Computed values

At the r2SCAN level, ScHf2In2N2 (No. 164) (NSP calculation) shows a theoretical VBM–CBM gap of 0.00 eV.
At the r2SCAN+rVV10 level, diarsenic tritelluride (As2Te3) (No. 14) shows a mean atomic volume of 30.9 Å³/atom. When As2Te3 (C2/m) is measured, the volume is 28.35 Å³/atom (300 K, diffraction).
According to r2SCAN, a (1 1 0)-oriented Rb2KBiO3 surface (No. 198) has a γ_surf of 0.29 J m-2.
According to HSE06, K3DySc2O6 (No. 193) (remark: 4f levels left out) has a theoretical Eg (direct) of 5.63 eV and a theoretical electronic band gap Eg with SOC included of 5.47 eV.
At the r2SCAN level, Li3Ti3Mo4Si4N16 (P2/m) shows a heat of formation of -1.16 eV per atom.
According to an independent-particle absorption spectrum (r2SCAN, shifted to HSE06's gap), Sn2GeO6 (P42/mnm) (gap: HSE06, wavelength: 589, thickness: 500) has a theoretical absorption onset relative to the band gap of 0.76 eV, a n at 589 nm of 1.97 and a birefringence (λ = 589 nm) of 0.072.
According to r2SCAN, the (001) surface of Sc5Hf2B13 (Pm) has a γ_surf of 2.57 J m-2.
At the r2SCAN level, Ba16Hf15TeO48 (No. 160) shows a bulk elastic modulus of 166 GPa.
According to HSE06, AgHg2InSe4 (No. 8) has a theoretical VBM–CBM gap of 0.23 eV.
According to HSE06, InAlOTe2 (No. 8) has a theoretical VBM–CBM gap of 2.66 eV.
At the r2SCAN+U level, SrMnO3 (R-3m) shows a shear elastic modulus of 56 GPa and a tensile modulus of 146 GPa.
At the r2SCANh level, Sr2AgGe3(PO4)6 (No. 1) shows a mean atomic volume of 12.1 Å³/atom.